{"formula": "orthorhombic Sc₅PdGe₂", "sg": "#63", "case": "nitrogen at an interstitial site (Nᵢ)", "xc": "revTPSS", "M_tot(host cell + one N atom) − M_tot(host cell) [Bohr magnetons]": 0.00}
{"formula": "KReO3", "sg": "Cmmm", "case": "(010) surface", "xc": "r2SCAN", "surface energy σ [J/m^2]": 0.40}
{"formula": "monoclinic CaLaAl₃O₇", "sg": "#4", "xc": "r2SCAN", "ΔE_f [eV per atom]": -3.44}
{"formula": "orthorhombic Co₄Ge₃As(011)", "sg": "#31", "xc": "r2SCAN", "surface energy σ [J/m^2]": 1.66}
{"formula": "orthorhombic Fe₃Al₂Si₄", "sg": "#63", "xc": "r2SCAN", "modulus of rigidity (G) [GPa]": 125, "E [GPa]": 308}
{"formula": "monoclinic GaPO₄", "sg": "#14", "case": "ISPIN = 1", "xc": "r2SCAN+rVV10", "mass per unit volume [g/cc]": 3.57, "E_coh [eV per atom]": 5.27, "experiment": "GaPO4 (trigonal (quartz form), P3121): density 3.54 g/cm³ (X-ray density)"}
{"formula": "orthorhombic Pd₁₃Be₁₁Zn₂", "sg": "#65", "xc": "PBEsol", "ΔE_f [eV per atom]": -0.60}
{"formula": "cubic InTaF₆", "sg": "#206", "xc": "HSE06", "calculated band gap E_g [eV]": 4.63}
{"formula": "SrCuAuO4", "sg": "C2/c", "xc": "HSE06", "net spin moment [μB per atom]": 0.00}
{"formula": "orthorhombic K₂Hg₃C₂₂", "sg": "#65", "xc": "r2SCAN", "net spin moment [μB per atom]": 0.00}
{"formula": "orthorhombic Sc₅ZrN₄", "sg": "#22", "xc": "r2SCAN+rVV10", "mass per unit volume [g/cc]": 4.41, "decomposition energy (negative if stable) [meV per atom]": 40, "E_coh [eV per atom]": 6.40, "electronic density of states at the Fermi level N(E_F) [per eV per atom]": 0.31}
{"formula": "orthorhombic Ag₂BeSiO₄", "sg": "#29", "xc": "r2SCAN", "ΔE_f [eV per atom]": -1.92}
{"formula": "hexagonal W₂Co₃Ge(112̄2)", "sg": "#194", "case": "ISPIN = 1", "xc": "PBEsol", "surface energy σ [J/m^2]": 2.89}
{"formula": "2H-NbTe₂(0001)", "xc": "r2SCAN+rVV10", "surface energy σ [J/m^2]": 0.21}
{"formula": "monoclinic AgZnInTe₃", "sg": "#8", "xc": "HSE06", "calculated lowest direct bandgap [eV]": 1.02, "calculated electronic band gap E_g with SOC included [eV]": 0.86}
{"formula": "cubic Ba₂AgAs", "sg": "#225", "xc": "r2SCAN+rVV10", "net spin moment [μB per atom]": 0.00}
{"formula": "gray Se", "xc": "r2SCAN+rVV10", "mass per unit volume [g/cc]": 4.86, "decomposition energy (negative if stable) [meV per atom]": 0, "E_coh [eV per atom]": 2.69, "experiment": "density 4.81 g/cm³ (gray (metallic), hexagonal, 293 K), cohesive energy 54 kcal/mol, or 2.34 eV per atom (enthalpy of formation of gaseous atoms at 298 K)"}
{"formula": "orthorhombic Rb₄Tl₂PbHg₈CdS₁₆", "sg": "#22", "xc": "r2SCAN", "net spin moment [μB per atom]": 0.00}
{"formula": "hexagonal CuMoSBr", "sg": "#176", "xc": "r2SCAN", "volume per atom [Å³/atom]": 23.8}
{"formula": "orthorhombic Rb₂SnO₃(111)", "sg": "#63", "xc": "r2SCAN", "surface energy σ [J/m^2]": 0.56}
{"formula": "cubic Th₂HgTe", "sg": "#225", "xc": "HSE06", "calculated band gap E_g [eV]": 0.00}
{"formula": "Sr10Ca2Ga4Al10O32Te", "sg": "I-4", "xc": "HSE06", "calculated lowest direct bandgap [eV]": 2.32, "calculated electronic band gap E_g with SOC included [eV]": 2.13}
{"formula": "orthorhombic Mg₆ZnAlSbTe₇", "sg": "#31", "xc": "r2SCAN+rVV10", "mass per unit volume [g/cc]": 4.05, "decomposition energy (negative if stable) [meV per atom]": 11, "E_coh [eV per atom]": 3.15}
{"formula": "hexagonal SiC", "sg": "#173", "xc": "r2SCAN", "volume per atom [Å³/atom]": 10.7, "experiment": "SiC (24-layer polytype, R3m): volume 10.37 Å³/atom (diffraction)"}